Computed values

We ran PBE on NiPd in No. 123 (P4/mmm ordered phase, 22% dissimilar pairs) and found that its net magnetization is 0.47 μ_B/atom.
When Hf2MoWSi8 in C222 (on the lattice of Ti2MoWSi8) is calculated with PBE, the nearest-neighbor distance averaged over all atoms is 2.514 Å and the ⟨d⟩ from the Hf site to its 14 NNs is 2.821 Å.
Measurements on unstrained Si3N4 (P63/m) find a volume of 10.42 Å³/atom (diffraction). When willemite-II Si3N4 in No. 220 (-1% [111] uniaxial strain) is calculated with PET-OMAD-S (machine-learned potential), the average volume per atom is 9.6 Å³ per atom.
Experiment gives unstrained MgWO4 (wolframite, P2/c) a band gap of 4.06 eV (direct, optical absorption). When huanzalaite (MgWO4) (biaxial ε∥ = -1%, (010) plane) is calculated with PBEsol, the calculated minimum direct band gap is 3.367 eV.
When a two-dimensional (2D) nanosheet of GaSe is calculated with GLLB-SC, the calculated energy band gap is 3.20 eV.
Experimentally, SiO2 (P3221) has an electronic permittivity of 2.4 (α-quartz). We ran PBE on α-quartz SiO2 in No. 154 and found that its lowest optical phonon frequency at Γ (imaginary shown as negative) is 113.0 cm-1 and its average electronic part of the relative permittivity is 2.418.
When H2TeO3 in No. 1 is calculated with HSE06@PBE, the calculated minimum direct band gap is 5.169 eV.
When In2Al2As2SbP in No. 1 (P1 ordered phase, 67% dissimilar pairs) is calculated with LAK, the mh* (harmonic average over directions) is 0.219 m0.
When Ba2ZrSnO6 in No. 123 is calculated with rigid-ion Morse (force field), the average volume per atom is 14.4 Å³ per atom.
When InGa2AlO6 in No. 146 (biaxial ε∥ = +3%, (0001) plane) is calculated with HSE06@PBE, the calculated minimum direct band gap is 3.544 eV.
When ZrSi2N4 in No. 160 is calculated with PBEsol, the εs is 30.0.
We ran PBEsol on AlInGa2Sb4 in No. 16 and found that its formation energy per atom is 0.02 eV/atom.
We ran PBEsol on ordered InP0.8As0.2 in No. 160 (shear strain of +4.5% between the [0001] and [1-100] directions) (remark: doubtful: the gap is so narrow that the bands may be inverted) and found that its electron band mass is 0.03 m0.
When ordered MoSe0.5Te1.5 in No. 156 is calculated with rev-vdW-DF2, the average volume per atom is 24.1 Å³ per atom.
When BaMnIrAs2 in No. 119 is calculated with vdW-DF-C09, the formation energy per atom is -0.60 eV/atom.
We ran MACE-MPA-0 (machine-learned potential) on Y2ScAlO6 in No. 187 and found that its average volume per atom is 13.0 Å³ per atom.